DFT results

ZnTe (space group P6422), +2.25% shear strain between [0001] and [1-100]; HSE06; calculated direct gap Eg,dir 1.274 eV; E(ε) − E(0) 1.245 meV/atom; σ_shear 0.678 GPa; vs observed: unstrained ZnTe (cubic, F-43m): band gap = 2.26 eV (300 K)
Ti2TaCu3 (space group Pmmm, no. 47), lattice fixed to that of Ti2TaAl3; r²SCAN-L; density of states N(E) averaged over approximately EF ± 0.2 eV 1.253 states/eV per atom
Sc3Zr3Ru3CuPt2 (space group Imm2); LDA (remark: doubtful: it includes the strain energy of another functional's geometry); mixing enthalpy with respect to F-43m ScZrRuPt and F-43m ScZrRuCu -13.04 meV/atom
NaZnSb (space group P63/mmc); PET-MAD-S 1.6 (machine-learned potential); mean atomic volume 25.8 A^3/atom; vs observed: NaZnSb (P4/nmm): volume = 24.61 Å³/atom (diffraction)
YAlF6 (space group Fm-3m, no. 225); r²SCAN; E_f -4.14 eV per atom
Cu3PSe4 (space group P-43m, no. 215); LDA; mean atomic volume 19.6 A^3/atom; vs observed: Cu3PSe4 (Pmn21): volume = 20.45 Å³/atom (diffraction)
BaSrZnF6 (space group Imm2, no. 44); r²SCAN; CBM effective mass 0.57 mₑ
Pt5Sn2 (space group P4/mmm); LDA (remark: doubtful: it includes the strain energy of another functional's geometry); E_f -0.36 eV per atom
ScVO4 (space group P2/c); r²SCAN+D3(BJ)-ATM (remark: without LO-TO splitting); maximum zone-center phonon frequency (no LO-TO splitting) 868 cm-1; vs observed: ScVO4 (I41/a): highest zone-centre phonon = 826.1 cm⁻¹ (powder, Raman)
Co2RhNi3Mg6 (space group Immm, no. 71), biaxially strained by -2% in the (001) plane; r²SCAN; density of states N(E) averaged over approximately EF ± 0.4 eV 0.609 states/eV per atom; E(ε) − E(0) 8.279 meV/atom; half-trace of the in-plane stress tensor (compression negative) -5.124 GPa
GaBr (space group C2/m); PET-OMAD-S+D3(BJ) (machine-learned potential) (remark: without LO-TO splitting); maximum zone-center phonon frequency (no LO-TO splitting) 321 cm-1
epsilon-FeSi-type NiSi; LDA; density of states N(E) averaged over approximately EF ± 0.2 eV 0.325 states/eV per atom